Within MACE-MPA-0 (machine-learned potential), ScZrBi (I4/mmm) (-3% biaxial strain in the (110) plane) is found to have a volume per atom of 23.4 Å³/atom. Within PET-OMat-S (machine-learned potential), NiCo4Pd (P3m1, trigonal) is found to have a bulk modulus K of 180 GPa. Within r2SCAN, Ti3Ni2Zn (P4/mmm, tetragonal) is found to have a volume per atom of 14.0 Å³/atom. ZnGa2S2TeSe (P1, triclinic) (uniaxially strained by +1.6% along [001], zero transverse strain) was studied in PBEsol, where its lowest photon energy hν with α ≥ 10 μm⁻¹ equals 2.293 eV, its 589 nm reflectivity equals 30.88 %, its refractive index at 589 nm equals 3.482, its optical constant k at λ = 589 nm equals 0.245, its refractive index at 193 nm equals 1.810 and its optical constant k at λ = 193 nm equals 2.228. LaBi2O4Cl (P4/mmm, tetragonal) (+1% (001) biaxial strain, out-of-plane dimension fixed) was studied in PBEsol, where its calculated minimum direct band gap equals 1.404 eV. As measured, unstrained LaBi2O4Cl (P21/c) has a band gap of 2.79 eV (powder, optical absorption edge). Within BEEF-vdW, La2HfRh4Si3 (P-4m2, tetragonal) is found to have a ΔEf of -0.98 eV atom⁻¹. CsK2TlCl4 (P2/m) (+1.5% biaxial strain in the (010) plane) was studied in PET-OMat-S (machine-learned potential), where its volume per atom equals 36.5 Å³/atom. Within HSE06, AgFeSnSe4 (Imma, orthorhombic) ((001)-plane biaxial strain: +1%) (remark: doubtful) is found to have a calculated band gap of 0.33 eV. Within PBEsol, Mn3Pd4 (C2/m) (remark: not the ground state) is found to have a lowest ω_opt(Γ) (< 0 if imaginary) of 102.6 1/cm. Within PBEsol, SnPb4SeTe4 (I4/mmm) is found to have a ΔEf of -0.36 eV atom⁻¹. MgHg2S3 (Cc) was studied in revTPSS (remark: doubtful: it includes the strain energy of another functional's geometry), where its ΔEf equals -0.54 eV atom⁻¹. Within PBEsol, Au5Zn (P-62m, hexagonal) is found to have a density of states within about 0.2 eV of the Fermi energy of 0.280 states/eV per atom.